Q: What does GGA-PBEsol give for Cu2Se3SnTeZn (space group Cm, no. 8) (+2.4% biaxial strain in the (001) plane, other dimensions held) (remark: without LO-TO splitting)?
A: The ω_max(Γ) is 201 cm-1.

Q: What does HSE give for GeSe2 (space group P3_121, no. 152) (remark: without LO-TO splitting)?
A: The ω_max(Γ) is 293 cm-1.

Task: estimate the r²SCAN result for ordered Cd0.2Zn0.8Se0.8Te0.2 (space group R3m, no. 160) (remark: without LO-TO splitting).
Answer: ω_max(Γ) 233 cm-1

Task: estimate the r²SCAN result for AuCuI4RbTl (space group C2, no. 5) (-0.5% uniaxial strain along [100]) (remark: without LO-TO splitting).
Answer: ω_max(Γ) 240 cm-1

Q: What does vdW-DF3-opt1 give for As2CsMg4P (space group P4/mmm, no. 123) (+2% biaxial strain in the (100) plane) (remark: without LO-TO splitting)?
A: The ω_max(Γ) is 314 cm-1.

Task: estimate the GGA-PBEsol result for LiNbO2 (lithium niobium oxide) (space group P6_3/mmc, no. 194) (-1% uniaxial strain along [11-20]) (remark: without LO-TO splitting).
Answer: ω_max(Γ) 709 cm-1

Task: estimate the optB88-vdW result for intermetallic Sr2In (space group I4/mmm, no. 139) (remark: without LO-TO splitting).
Answer: ω_max(Γ) 107 cm-1

Q: What does SevenNet-l3i5 (machine-learned potential) give for ScAl4P5 (scandium aluminum phosphide) (space group I-4, no. 82) (remark: without LO-TO splitting)?
A: The ω_max(Γ) is 398 cm-1.

Task: estimate the HSE result for intermetallic ZrCuSn (space group P6_3mc, no. 186) (remark: without LO-TO splitting).
Answer: ω_max(Γ) 214 cm-1

Q: What does r²SCAN give for ordered ScAl0.75Ga0.25O3 (space group P-1, no. 2) (remark: without LO-TO splitting)?
A: The ω_max(Γ) is 721 cm-1.

Q: What does GGA-PBEsol give for ordered ZnS0.5Se0.5 (space group P-4m2, no. 115) (remark: without LO-TO splitting)?
A: The ω_max(Γ) is 315 cm-1.

Q: What does GGA-PBEsol give for MoO3 (molybdenum oxide) (space group P6_3, no. 173) (-1.2% biaxial strain in the (10-10) plane) (remark: without LO-TO splitting)?
A: The ω_max(Γ) is 971 cm-1.
In the lab, unstrained MoO3 (α, orthorhombic, Pnma) shows a highest zone-centre phonon of 995 cm⁻¹ (powder, Raman-active modes only, Raman scattering).

Q: What does PET-OMat-S (machine-learned potential) give for intermetallic Fe2Pd (space group Fd-3m, no. 227) (remark: without LO-TO splitting)?
A: The ω_max(Γ) is 351 cm-1.

Q: What does HSE give for ordered Cd0.5Hg0.25Zn0.25Se (space group Cm, no. 8) (+1.6% biaxial strain in the (001) plane, other dimensions held) (remark: without LO-TO splitting)?
A: The ω_max(Γ) is 189 cm-1.

Task: estimate the r²SCAN result for epsilon-FeSi (+1% biaxial strain in the (001) plane) (remark: without LO-TO splitting).
Answer: ω_max(Γ) 481 cm-1
Experimentally, unstrained FeSi (cubic, P213) has a highest zone-centre phonon of 466 cm⁻¹ (single crystal, 20 K, infrared reflectivity with Kramers-Kronig analysis).

Q: What does r²SCAN give for AlB2N2P (space group I-4m2, no. 119) (at 5 GPa) (remark: without LO-TO splitting)?
A: The ω_max(Γ) is 976 cm-1.

Q: What does MACE-MPA-0 (machine-learned potential) give for intermetallic Hf3Fe2Ni (space group P4/mmm, no. 123) (+3% uniaxial strain along [100]) (remark: without LO-TO splitting)?
A: The ω_max(Γ) is 197 cm-1.

Q: What does BEEF-vdW give for CaCu (space group Pm-3m) (remark: without LO-TO splitting)?
A: The ω_max(Γ) is 149 cm-1.

Task: estimate the HSE result for intermetallic CaYCuGa (space group F-43m, no. 216) (remark: without LO-TO splitting).
Answer: ω_max(Γ) 203 cm-1

Task: estimate the r²SCAN result for Mg2PbSnSe4 (magnesium lead tin selenide) (space group Pmm2, no. 25) (remark: without LO-TO splitting).
Answer: ω_max(Γ) 227 cm-1

Q: What does r²SCAN give for intermetallic Pd4AuSn (space group C2/m, no. 12) (remark: without LO-TO splitting)?
A: The ω_max(Γ) is 195 cm-1.

Q: What does GGA-PBEsol give for ordered Zn0.5Cd0.5SiAs2 (space group I-4, no. 82) (remark: without LO-TO splitting)?
A: The ω_max(Γ) is 390 cm-1.

Q: What does r²SCAN give for Ra4SrO5 (space group I4/m) (remark: without LO-TO splitting)?
A: The ω_max(Γ) is 297 cm-1.

Q: What does r²SCAN give for chalcopyrite As2CdGe (-1.5% uniaxial strain along [110]) (remark: without LO-TO splitting)?
A: The ω_max(Γ) is 265 cm-1.
Experimentally, unstrained As2CdGe (I-42d) has a highest zone-centre phonon of 273.7 cm⁻¹ (room-temperature micro-Raman).

Task: estimate the GGA-PBEsol result for Sb2ScAlO6 (space group R3m) (+1.5% shear strain between [1-100] and [0001]) (remark: without LO-TO splitting).
Answer: ω_max(Γ) 745 cm-1

Task: estimate the r²SCAN result for AsCa2CdSb (space group Cmc2_1, no. 36) (remark: without LO-TO splitting).
Answer: ω_max(Γ) 222 cm-1

Task: estimate the r²SCAN result for AsNbP (space group C2/m, no. 12) (+2.4% shear strain between [001] and [010]) (remark: without LO-TO splitting).
Answer: ω_max(Γ) 375 cm-1

Task: estimate the r²SCAN result for TiO2(B) (space group C2/m) (+0.75% shear strain between [001] and [010]) (remark: without LO-TO splitting).
Answer: ω_max(Γ) 851 cm-1
As measured, TiO2 (C2/m) has a highest zone-centre phonon of 857 cm⁻¹ (nanostructure, Raman spectroscopy).

Task: estimate the r²SCAN result for CsSeTeY (space group R3m, no. 160) (remark: without LO-TO splitting).
Answer: ω_max(Γ) 193 cm-1

Task: estimate the PET-OMat-S (machine-learned potential) result for tetragonal Ag2CdI4 (space group I-42m, no. 121) (remark: without LO-TO splitting).
Answer: ω_max(Γ) 132 cm-1

Task: estimate the r2SCAN+D3(BJ) result for H2NNa (space group P-42_1m, no. 113) (-1% biaxial strain in the (001) plane) (remark: without LO-TO splitting).
Answer: ω_max(Γ) 3390 cm-1
Experimentally, unstrained H2NNa (Fddd) has a highest zone-centre phonon of 3261 cm⁻¹ (powder, 295 K, Raman spectroscopy).

Q: What does PET-OMat-S (machine-learned potential) give for AlIrZn2 (space group I-4m2) (remark: without LO-TO splitting)?
A: The ω_max(Γ) is 284 cm-1.